DFT results

Hf3ZrO8 (Cmmm, no. 65); r2SCAN; lattice constant a: 7.139 Å; lattice constant b: 10.10 Å; lattice constant c: 3.570 Å; density: 9.742 g/cm³; mean distance to the nearest neighbour: 2.180 Å
yttrium orthoscandate (R-3c, no. 167), under an applied pressure of 6 GPa; r2SCAN; lattice constant a: 5.602 Å; lattice constant c: 13.36 Å; density: 4.992 g/cm³; mean distance to the nearest neighbour: 2.083 Å; shortest distance from O to its first shell of neighbours: 2.062 Å; longest distance from O to its first shell of neighbours: 2.171 Å; vs experiment: YScO3 (perovskite, Pnma) at ambient pressure: density 4.931 g/cm³ (from unit-cell volume)
Ge4SSe2Te (Pm), +3.6% uniaxial strain along [100]; rev-vdW-DF2; lattice constant a: 4.610 Å; lattice constant b: 3.871 Å; lattice constant c: 10.97 Å; density: 5.158 g/cm³; mean distance to the nearest neighbour: 2.559 Å; shortest distance from Ge to its first shell of neighbours: 2.421 Å
MgGd2Ge2 (P4/mbm, no. 127); PBE+U; lattice constant a: 7.342 Å; lattice constant c: 4.315 Å; vs experiment: a = 7.291, c = 4.283 Å (diffraction)
Zr3STe5 (P3m1, no. 156), biaxially strained by -2% in the (0001) plane; PBE+D3(BJ); lattice constant a: 3.758 Å; lattice constant c: 19.55 Å; density: 6.554 g/cm³; mean distance to the nearest neighbour: 2.803 Å; shortest distance from S to its first shell of neighbours: 2.547 Å; longest distance from S to its first shell of neighbours: 2.547 Å
Cs2RbF3 (I4/mmm), +1.2% biaxial strain in the (110) plane; PBE; lattice constant a: 4.261 Å; lattice constant c: 18.21 Å; density: 4.101 g/cm³; mean distance to the nearest neighbour: 2.942 Å; shortest distance from Rb to its first shell of neighbours: 2.898 Å; longest distance from Rb to its first shell of neighbours: 3.042 Å
CoNiSi2 (P21, no. 4), +2% [001] uniaxial strain; PBE; lattice constant a: 4.429 Å; lattice constant b: 4.438 Å; lattice constant c: 4.558 Å; density: 6.442 g/cm³; mean distance to the nearest neighbour: 2.342 Å; shortest distance from Si to its first shell of neighbours: 2.327 Å
Sr3HfTi2O9 (P4/mmm, no. 123), -1.2% [001] uniaxial strain; r2SCAN; lattice constant a: 4.004 Å; lattice constant c: 11.75 Å; density: 6.003 g/cm³; mean distance to the nearest neighbour: 2.121 Å; shortest distance from O to its first shell of neighbours: 1.901 Å; longest distance from O to its first shell of neighbours: 2.056 Å
PbSiCSn (Pmm2, no. 25), -2% [010] uniaxial strain; rev-vdW-DF2; lattice constant a: 3.127 Å; lattice constant b: 3.344 Å; lattice constant c: 8.547 Å; density: 6.800 g/cm³; mean distance to the nearest neighbour: 2.213 Å; shortest distance from Si to its first shell of neighbours: 1.833 Å
RuNiGe2 (P21, no. 4), under an applied pressure of 12 GPa; PBE; lattice constant a: 4.672 Å; lattice constant b: 4.726 Å; lattice constant c: 4.699 Å; density: 9.764 g/cm³; mean distance to the nearest neighbour: 2.422 Å; shortest distance from Ru to its first shell of neighbours: 2.426 Å
PtPdNi2Si4 (Pm, no. 6), biaxially strained by +1.6% in the (010) plane; PBEsol; lattice constant a: 5.428 Å; lattice constant b: 3.356 Å; lattice constant c: 5.880 Å; density: 8.234 g/cm³; mean distance to the nearest neighbour: 2.330 Å; shortest distance from Si to its first shell of neighbours: 2.303 Å
MnFe2Pt4Ni5 (Pmm2, no. 25), biaxially strained by +2% in the (100) plane; LDA; lattice constant a: 3.532 Å; lattice constant b: 3.713 Å; lattice constant c: 11.20 Å; density: 14.02 g/cm³; mean distance to the nearest neighbour: 2.532 Å; shortest distance from Fe to its first shell of neighbours: 2.490 Å